Calculated properties

| Formula | Symmetry | Case | experiment | Theory | Result |
|---|---|---|---|---|---|
| Li3In | Fm-3m, #225 | - | - | PW91 | B_0 25 GPa |
| 27R-silicon carbide | R3m, #160 | +1.5% uniaxial strain along [0001] | unstrained SiC (6-layer polytype, P63mc): band gap 3.02 eV (optical) | HSE | calculated bandgap 2.86 eV |
| HfW4NbC6 | P3m1, #156 | on the lattice of HfTa4NbC6 | - | WC | density of states N(E) averaged over approximately E_F ± 0.4 eV 0.447 states/eV per atom |
| hafnium oxide (HfO2) | P42/nmc, #137 | - | HfO2 (P21/c): volume 11.53 Å³/atom (diffraction) | PBE+U | cell volume per atom 11.4 Å3/atom |
| PbLa2ZrO6 | P21/c, #14 | - | - | GGA-PBE | average electron effective mass 0.72 mₑ |
| GeBi2Sb2Te7 | P-3m1, #164 | +1% biaxial strain in the (0001) plane | - | rev-vdW-DF2 | total energy per atom referenced to zero strain 1.281 meV/atom; average in-plane normal stress (+ tensile, − compressive) 0.649 GPa |
| Ga7AlN8 | Cm, #8 | -1% uniaxial strain along [010] | - | LDA | m_h* (harmonic average over directions) 0.455 mₑ |
| In2Si3O9 | P63/mcm | - | - | LDA | E_f -2.65 eV/atom |